Within DFT (LDA), CuWSe4 in P2/c is found to have a volume of 19.2 Å³ per atom.

In2Al5As4Bi3 in R3m (-1.6% uniaxial strain along [1-100]) was studied in DFT-r2SCAN, where its volume equals 28.0 Å³ per atom.

Experimentally, BaAu5 (P6/mmm) has a volume of 21.23 Å³/atom (diffraction). BaAu5 in P6/mmm was studied in r²SCAN+D3(BJ)-ATM, where its volume equals 22.0 Å³ per atom.

Within PET-MAD-S 1.6 (machine-learned potential), Ga3BP4 in R3m (uniaxially strained by +1% along [0001]) is found to have a volume of 18.1 Å³ per atom.

In the lab, unstrained Sn (I41/amd) shows a volume of 27.06 Å³/atom (298 K, diffraction). beta-Sn in I41/amd (-1% biaxial strain in the (110) plane) was studied in r²SCAN+rVV10, where its volume equals 26.7 Å³ per atom.

Within r²SCAN+D3(BJ), V2Te in P4/nmm is found to have a volume of 17.8 Å³ per atom.

Within HSEsol, Ce4Mn4Si3Ge in I4mm is found to have a volume of 17.9 Å³ per atom.

Pd5Sn in C2/m ((010) plane strained biaxially by -1.5%) was studied in PET-OMat-S (machine-learned potential), where its volume equals 15.8 Å³ per atom.

Within SG4, AlB3N4 in P-4m2 is found to have a volume of 6.8 Å³ per atom.

Within DFT (LDA), PbCd2SeTe2 in Cm (uniaxially strained by +0.75% along [010]) is found to have a volume of 34.3 Å³ per atom.

Within PET-MAD-S 1.6 (machine-learned potential), ZnAsSe in P-3m1 is found to have a volume of 25.9 Å³ per atom.

Within DFT-r2SCAN, SrGe5Te6 in C2/m is found to have a volume of 29.3 Å³ per atom.